Calculated properties

When Sc₃Se₂S₂ in C2/m is calculated with r²SCAN+rVV10, the atomic volume is 21.0 Å^3/atom. When CsNdCdTe₃ in Cmcm is calculated with HSE06+D3, the atomic volume is 36.2 Å^3/atom. Experiment gives it a volume of 38.20 Å³/atom (293 K, diffraction). We ran r²SCAN+rVV10 on HgBiAs in P3m1 and found that its atomic volume is 27.4 Å^3/atom. We ran DFT-r2SCAN on Ba₂InO₃I in P4/nmm and found that its atomic volume is 22.5 Å^3/atom. We ran DFT-r2SCAN on LiCo₃Ga₄ in Pmmm and found that its atomic volume is 12.1 Å^3/atom. When Sr₂Au₅Sn₃ in Ibam is calculated with DFT-r2SCAN, the atomic volume is 24.5 Å^3/atom. We ran r²SCAN+rVV10 on Cu₂MgSiTeSe₃ in Pmn2₁ and found that its atomic volume is 23.0 Å^3/atom. We ran DFT-r2SCAN on defect chalcopyrite HgAl₂S₄ and found that its atomic volume is 22.8 Å^3/atom. Experiment gives it a volume of 22.07 Å³/atom (diffraction). When Pd₂SnSb in P6̄m2 is calculated with DFT-r2SCAN, the atomic volume is 20.3 Å^3/atom. When Ca2InPN4 in Pmn21 is calculated with DFT-r2SCAN, the atomic volume is 14.3 Å^3/atom. When Zr4BN3 in Cmcm is calculated with DFT-r2SCAN, the atomic volume is 12.4 Å^3/atom. We ran HSE06+D3 on Pb4SnTeS4 in R3m and found that its atomic volume is 26.2 Å^3/atom. When Ag₈Mg₁₆Ga₇SbTe₃₂ in I4̄2m is calculated with HSEsol, the atomic volume is 31.8 Å^3/atom. We ran DFT-r2SCAN on SrCu₄As₂ in R3̄m and found that its atomic volume is 16.8 Å^3/atom. In experiments on it, the volume is 17.08 Å³/atom (diffraction). When RbRe₃As₂ in C2/m is calculated with DFT-PBEsol, the atomic volume is 20.7 Å^3/atom. When Ca₈PbZn₇O₁₆ in Cm is calculated with r²SCANh, the atomic volume is 12.4 Å^3/atom. When Pd₂Bi₃Te in P3̄m1 is calculated with r²SCAN+rVV10, the atomic volume is 26.0 Å^3/atom. When NdBiO₂Br₂ in P4mm is calculated with r²SCAN+D4, the atomic volume is 20.8 Å^3/atom. We ran r²SCAN+rVV10 on InZr₃N₂ in P6₃/mmc and found that its atomic volume is 15.5 Å^3/atom. We ran r²SCAN+rVV10 on thiospinel CuZr₂S₄ and found that its atomic volume is 19.9 Å^3/atom. We ran DFT-PBEsol on Pd₂MnAl in I4/mmm and found that its atomic volume is 14.1 Å^3/atom. When Ti₂PdCu₂ in Immm (without spin polarization) is calculated with DFT-r2SCAN, the atomic volume is 14.0 Å^3/atom. When Ba24Zr5WO36 in P-3 is calculated with HSEsol, the atomic volume is 17.6 Å^3/atom. When Hf₄ZrN₅ in R3̄m is calculated with DFT-r2SCAN, the atomic volume is 11.9 Å^3/atom.